BiInS in C2/m; Boltzmann equation in r2SCAN+rVV10; share of the lattice thermal conductivity that is tunnelling between modes at 300 K by the Boltzmann equation in r2SCAN 1.39 %; ratio of the best direction's lattice thermal conductivity to the worst's at 300 K by the Boltzmann equation in r2SCAN 6.25; lattice thermal conductivity in r2SCAN with dispersion forces at 300 K in the worst direction 0.99 W/(m K); mean width of the phonons, as a share of their frequency, in r2SCAN with dispersion forces at 300 K 1.5 %; mean lattice thermal conductivity at 300 K by the Boltzmann equation in r2SCAN 3.06 W/(m K)
orthorhombic MgGeN₂ in Pna2₁; Boltzmann equation in r2SCAN; share of the lattice thermal conductivity that is tunnelling between modes at 300 K by the Boltzmann equation in r2SCAN 0.40 %; ratio of the best direction's lattice thermal conductivity to the worst's at 300 K by the Boltzmann equation in r2SCAN 1.08; lattice thermal conductivity in its worst direction at 300 K by the Boltzmann equation in r2SCAN 62.58 W/(m K); mean width of the phonons, as a share of their frequency, at 300 K by the Boltzmann equation in r2SCAN 0.41 %; mean lattice thermal conductivity at 300 K by the Boltzmann equation in r2SCAN 65.40 W/(m K)
Mg₂PbSiAs₄ in I4̄; Boltzmann equation in r2SCAN+rVV10; share of the lattice thermal conductivity that is tunnelling between modes at 300 K by the Boltzmann equation in r2SCAN 0.64 %; ratio of the best direction's lattice thermal conductivity to the worst's at 300 K by the Boltzmann equation in r2SCAN 1.17; lattice thermal conductivity in its worst direction at 300 K by the Boltzmann equation in r2SCAN 7.48 W/(m K); mean width of the phonons, as a share of their frequency, at 300 K by the Boltzmann equation in r2SCAN 0.79 %; mean lattice thermal conductivity in r2SCAN with dispersion forces at 300 K 8.3 W/(m K)
BaSb2O6 in P-31m; Boltzmann equation in r2SCAN; share of the lattice thermal conductivity that is tunnelling between modes at 300 K by the Boltzmann equation in r2SCAN 2.26 %; ratio of the best direction's lattice thermal conductivity to the worst's at 300 K by the Boltzmann equation in r2SCAN 2.61; lattice thermal conductivity in its worst direction at 300 K by the Boltzmann equation in r2SCAN 4.03 W/(m K); mean width of the phonons, as a share of their frequency, at 300 K by the Boltzmann equation in r2SCAN 0.93 %; mean lattice thermal conductivity in r2SCAN at 300 K 8.37 W/(m K)
CdIn₂GeN₄ in I4̄2m; Boltzmann equation in r2SCAN+rVV10; share of the lattice thermal conductivity that is tunnelling between modes at 300 K by the Boltzmann equation in r2SCAN 0.33 %; ratio of the best direction's lattice thermal conductivity to the worst's at 300 K by the Boltzmann equation in r2SCAN 1.13; lattice thermal conductivity in its worst direction at 300 K by the Boltzmann equation in r2SCAN 33.77 W/(m K); mean width of the phonons, as a share of their frequency, at 300 K by the Boltzmann equation in r2SCAN 0.51 %; mean lattice thermal conductivity at 300 K by the Boltzmann equation in r2SCAN 36.66 W/(m K)
AgInSnSe₄ in I4̄; Boltzmann equation in r2SCAN+rVV10; share of the lattice thermal conductivity that is tunnelling between modes at 300 K by the Boltzmann equation in r2SCAN 2.73 %; ratio of the best direction's lattice thermal conductivity to the worst's at 300 K by the Boltzmann equation in r2SCAN 1.02; lattice thermal conductivity in its worst direction at 300 K by the Boltzmann equation in r2SCAN 2.00 W/(m K); mean width of the phonons, as a share of their frequency, at 300 K by the Boltzmann equation in r2SCAN 1.85 %; mean lattice thermal conductivity at 300 K by the Boltzmann equation in r2SCAN 2.01 W/(m K); mean lattice thermal conductivity in r2SCAN with dispersion forces at 300 K in grains of 20 nm 0.693 W/(m K); vs lab value: AgInSnSe4 (alloy, I-42d): thermal conductivity = 0.47 W/(m K) (295 K)
Mg₃Ti₂O₇ in Cmc2₁; Boltzmann equation in r2SCAN; share of the lattice thermal conductivity that is tunnelling between modes at 300 K by the Boltzmann equation in r2SCAN 27.82 %; ratio of the best direction's lattice thermal conductivity to the worst's at 300 K by the Boltzmann equation in r2SCAN 1.13; lattice thermal conductivity in its worst direction at 300 K by the Boltzmann equation in r2SCAN 3.59 W/(m K); mean width of the phonons, as a share of their frequency, at 300 K by the Boltzmann equation in r2SCAN 3.18 %; mean lattice thermal conductivity at 300 K by the Boltzmann equation in r2SCAN 3.79 W/(m K); mean lattice thermal conductivity in r2SCAN at 300 K in grains of 20 nm 2.42 W/(m K)
SrLaMgTaO₆ in Pc; Boltzmann equation in r2SCAN; share of the lattice thermal conductivity that is tunnelling between modes at 300 K by the Boltzmann equation in r2SCAN 13.70 %; ratio of the lattice thermal conductivity in r2SCAN at 300 K in the best direction to that in the worst 1.19; lattice thermal conductivity in r2SCAN at 300 K in the worst direction 3.15 W/(m K); mean width of the phonons, as a share of their frequency, in r2SCAN at 300 K 2.8 %; mean lattice thermal conductivity at 300 K by the Boltzmann equation in r2SCAN 3.50 W/(m K)
Be2Si2Sb3P in C2; Boltzmann equation in r2SCAN; share of the lattice thermal conductivity that is tunnelling between modes at 300 K by the Boltzmann equation in r2SCAN 0.05 %; ratio of the best direction's lattice thermal conductivity to the worst's at 300 K by the Boltzmann equation in r2SCAN 1.16; lattice thermal conductivity in its worst direction at 300 K by the Boltzmann equation in r2SCAN 49.08 W/(m K); mean width of the phonons, as a share of their frequency, in r2SCAN at 300 K 0.3 %; mean lattice thermal conductivity at 300 K by the Boltzmann equation in r2SCAN 52.93 W/(m K)
zinc-blende InP in F-43m; Boltzmann equation in r2SCAN+rVV10; share of the lattice thermal conductivity that is tunnelling between modes at 300 K by the Boltzmann equation in r2SCAN 0.40 %; ratio of the best direction's lattice thermal conductivity to the worst's at 300 K by the Boltzmann equation in r2SCAN 1.00; lattice thermal conductivity in its worst direction at 300 K by the Boltzmann equation in r2SCAN 70.79 W/(m K); mean width of the phonons, as a share of their frequency, at 300 K by the Boltzmann equation in r2SCAN 0.28 %; mean lattice thermal conductivity at 300 K by the Boltzmann equation in r2SCAN 70.79 W/(m K); vs lab value: thermal conductivity = 70 W/(m K) (zincblende, 298 K)
ordered In₀.₅Ga₀.₅N in I4̄2d; Boltzmann equation in r2SCAN; share of the lattice thermal conductivity that is tunnelling between modes at 300 K by the Boltzmann equation in r2SCAN 0.47 %; ratio of the best direction's lattice thermal conductivity to the worst's at 300 K by the Boltzmann equation in r2SCAN 1.06; lattice thermal conductivity in its worst direction at 300 K by the Boltzmann equation in r2SCAN 60.64 W/(m K); mean width of the phonons, as a share of their frequency, at 300 K by the Boltzmann equation in r2SCAN 0.26 %; mean lattice thermal conductivity in r2SCAN at 300 K 63.0 W/(m K)
BeAu2SiTe4 in I-4; Boltzmann equation in r2SCAN+rVV10; share of the lattice thermal conductivity that is tunnelling between modes at 300 K by the Boltzmann equation in r2SCAN 27.00 %; ratio of the best direction's lattice thermal conductivity to the worst's at 300 K by the Boltzmann equation in r2SCAN 1.31; lattice thermal conductivity in its worst direction at 300 K by the Boltzmann equation in r2SCAN 0.33 W/(m K); mean width of the phonons, as a share of their frequency, in r2SCAN with dispersion forces at 300 K 8.0 %; mean lattice thermal conductivity at 300 K by the Boltzmann equation in r2SCAN 0.40 W/(m K)
Li₂CaGeO₄ in I4̄2m; Boltzmann equation in r2SCAN; share of the lattice thermal conductivity that is tunnelling between modes at 300 K by the Boltzmann equation in r2SCAN 5.00 %; ratio of the best direction's lattice thermal conductivity to the worst's at 300 K by the Boltzmann equation in r2SCAN 1.54; lattice thermal conductivity in its worst direction at 300 K by the Boltzmann equation in r2SCAN 5.65 W/(m K); mean width of the phonons, as a share of their frequency, at 300 K by the Boltzmann equation in r2SCAN 1.90 %; mean lattice thermal conductivity in r2SCAN at 300 K 7.7 W/(m K)
Cu₂ZnSiTeSe₃ in Cm; Boltzmann equation in r2SCAN+rVV10; share of the lattice thermal conductivity that is tunnelling between modes at 300 K by the Boltzmann equation in r2SCAN 1.84 %; ratio of the best direction's lattice thermal conductivity to the worst's at 300 K by the Boltzmann equation in r2SCAN 1.13; lattice thermal conductivity in its worst direction at 300 K by the Boltzmann equation in r2SCAN 5.42 W/(m K); mean width of the phonons, as a share of their frequency, at 300 K by the Boltzmann equation in r2SCAN 2.00 %; mean lattice thermal conductivity at 300 K by the Boltzmann equation in r2SCAN 5.70 W/(m K)
Sr₂Cu₂ThSe₅ in C2/m; Boltzmann equation in r2SCAN+rVV10; share of the lattice thermal conductivity that is tunnelling between modes at 300 K by the Boltzmann equation in r2SCAN 11.35 %; ratio of the best direction's lattice thermal conductivity to the worst's at 300 K by the Boltzmann equation in r2SCAN 2.24; lattice thermal conductivity in its worst direction at 300 K by the Boltzmann equation in r2SCAN 0.87 W/(m K); mean width of the phonons, as a share of their frequency, at 300 K by the Boltzmann equation in r2SCAN 2.94 %; mean lattice thermal conductivity at 300 K by the Boltzmann equation in r2SCAN 1.28 W/(m K)
Sn₅W₈O₂₂ in P6₃/m; Boltzmann equation in r2SCAN; share of the lattice thermal conductivity that is tunnelling between modes at 300 K by the Boltzmann equation in r2SCAN 8.80 %; mean width of the phonons, as a share of their frequency, in r2SCAN at 300 K 1.6 %
CaMgSiO₄ olivine; Boltzmann equation in r2SCAN; share of the lattice thermal conductivity that is tunnelling between modes at 300 K by the Boltzmann equation in r2SCAN 6.26 %; ratio of the best direction's lattice thermal conductivity to the worst's at 300 K by the Boltzmann equation in r2SCAN 1.53; lattice thermal conductivity in r2SCAN at 300 K in the worst direction 5.08 W/(m K); mean width of the phonons, as a share of their frequency, at 300 K by the Boltzmann equation in r2SCAN 1.54 %; mean lattice thermal conductivity at 300 K by the Boltzmann equation in r2SCAN 6.83 W/(m K); vs lab value: thermal conductivity = 3.31 W/(m K) (polycrystal, 98.3% dense, 308 K, steady state on a machined disk)
La₃ScS₆ in R3̄; Boltzmann equation in r2SCAN+rVV10; share of the lattice thermal conductivity that is tunnelling between modes at 300 K by the Boltzmann equation in r2SCAN 7.75 %; ratio of the best direction's lattice thermal conductivity to the worst's at 300 K by the Boltzmann equation in r2SCAN 1.44; lattice thermal conductivity in its worst direction at 300 K by the Boltzmann equation in r2SCAN 2.12 W/(m K); mean width of the phonons, as a share of their frequency, at 300 K by the Boltzmann equation in r2SCAN 1.71 %; mean lattice thermal conductivity in r2SCAN with dispersion forces at 300 K 2.74 W/(m K)
ordered Cd₀.₅Zn₀.₅SnSb₂ in I4̄; Boltzmann equation in r2SCAN+rVV10; share of the lattice thermal conductivity that is tunnelling between modes at 300 K by the Boltzmann equation in r2SCAN 1.11 %; mean width of the phonons, as a share of their frequency, at 300 K by the Boltzmann equation in r2SCAN 1.18 %
Ti3SiO8 in P-43m; Boltzmann equation in r2SCAN; share of the lattice thermal conductivity that is tunnelling between modes at 300 K by the Boltzmann equation in r2SCAN 26.71 %; ratio of the best direction's lattice thermal conductivity to the worst's at 300 K by the Boltzmann equation in r2SCAN 1.00; lattice thermal conductivity in its worst direction at 300 K by the Boltzmann equation in r2SCAN 3.75 W/(m K); mean width of the phonons, as a share of their frequency, at 300 K by the Boltzmann equation in r2SCAN 4.63 %; mean lattice thermal conductivity at 300 K by the Boltzmann equation in r2SCAN 3.75 W/(m K); mean lattice thermal conductivity in r2SCAN at 300 K in grains of 20 nm 3.12 W/(m K)
ordered Ti₂In₀.₅Al₀.₅N in P3̄m1; Boltzmann equation in r2SCAN; share of the lattice thermal conductivity that is tunnelling between modes at 300 K by the Boltzmann equation in r2SCAN 0.74 %; mean width of the phonons, as a share of their frequency, in r2SCAN at 300 K 0.6 %
kesterite Ag₂ZnGeS₄; Boltzmann equation in r2SCAN+rVV10; share of the lattice thermal conductivity that is tunnelling between modes at 300 K by the Boltzmann equation in r2SCAN 18.88 %; ratio of the best direction's lattice thermal conductivity to the worst's at 300 K by the Boltzmann equation in r2SCAN 1.28; lattice thermal conductivity in its worst direction at 300 K by the Boltzmann equation in r2SCAN 0.58 W/(m K); mean width of the phonons, as a share of their frequency, at 300 K by the Boltzmann equation in r2SCAN 4.32 %; mean lattice thermal conductivity at 300 K by the Boltzmann equation in r2SCAN 0.69 W/(m K)
KAlSi₃O₈ in P1̄; Boltzmann equation in r2SCAN; share of the lattice thermal conductivity that is tunnelling between modes at 300 K by the Boltzmann equation in r2SCAN 25.51 %; ratio of the best direction's lattice thermal conductivity to the worst's at 300 K by the Boltzmann equation in r2SCAN 1.52; lattice thermal conductivity in its worst direction at 300 K by the Boltzmann equation in r2SCAN 1.71 W/(m K); mean width of the phonons, as a share of their frequency, at 300 K by the Boltzmann equation in r2SCAN 3.43 %; mean lattice thermal conductivity at 300 K by the Boltzmann equation in r2SCAN 2.20 W/(m K); mean lattice thermal conductivity in r2SCAN at 300 K in grains of 20 nm 1.71 W/(m K); vs lab value: thermal conductivity = 2.3 W/(m K) (microcline, 298 K, average of literature measurements, mostly 20-35 C)
MgGeAs2 in I-42d; Boltzmann equation in r2SCAN; share of the lattice thermal conductivity that is tunnelling between modes at 300 K by the Boltzmann equation in r2SCAN 0.97 %; ratio of the best direction's lattice thermal conductivity to the worst's at 300 K by the Boltzmann equation in r2SCAN 1.12; lattice thermal conductivity in its worst direction at 300 K by the Boltzmann equation in r2SCAN 15.24 W/(m K); mean width of the phonons, as a share of their frequency, at 300 K by the Boltzmann equation in r2SCAN 0.60 %; mean lattice thermal conductivity in r2SCAN at 300 K 15.9 W/(m K)